We ran HSE06 on ZnTe₂O₅ [Pbcn] and found that its calculated direct band gap is 3.34 eV.
We ran rev-vdW-DF2 on Na₄H₂O [R3̄m] and found that its calculated direct band gap is 2.95 eV.
When Rb₄CdBr₆ [R3̄c] is calculated with HSE06, the calculated direct band gap is 4.57 eV.
We ran HSE06+D3 on HgBeBr₄ [P4̄2c] and found that its calculated direct band gap is 3.18 eV, its crystallographic density D_x is 5.08 g/cm³ and its E_hull (compound itself excluded from the hull) is 8 meV per atom.
We ran HSE06 on ZnWN2 [P63mc] and found that its calculated direct band gap is 1.98 eV, its crystallographic density D_x is 11.03 g/cm³ and its E_hull (compound itself excluded from the hull) is 15 meV per atom.
We ran HSE06+D3 on hafnium triselenide (HfSe₃) [P2₁/m] and found that its calculated direct band gap is 1.04 eV, its calculated E_gap with SO coupling is 0.54 eV, its crystallographic density D_x is 7.75 g/cm³ and its E_hull (compound itself excluded from the hull) is -58 meV per atom. Experimentally, it has a band gap of 1.02 eV.
When Ho₂CrO₆ [P2₁/m] is calculated with HSE06 (remark: 4f levels left out), the calculated direct band gap is 3.28 eV.
We ran r²SCAN+U on Li₂CuCoO₄ [Imma] and found that its calculated direct band gap is 1.12 eV.
When NbS₂Br₂ [P1̄] is calculated with HSE06, the calculated direct band gap is 2.47 eV.
When MoO₂F₂·H₂O [P2₁/m] is calculated with HSE06, the calculated direct band gap is 5.29 eV.
We ran HSE06 on MgSnS₂ [I4₁/amd] and found that its calculated direct band gap is 0.62 eV.
When Li₆NCl₃ [I4/m] is calculated with HSE06, the calculated direct band gap is 3.90 eV.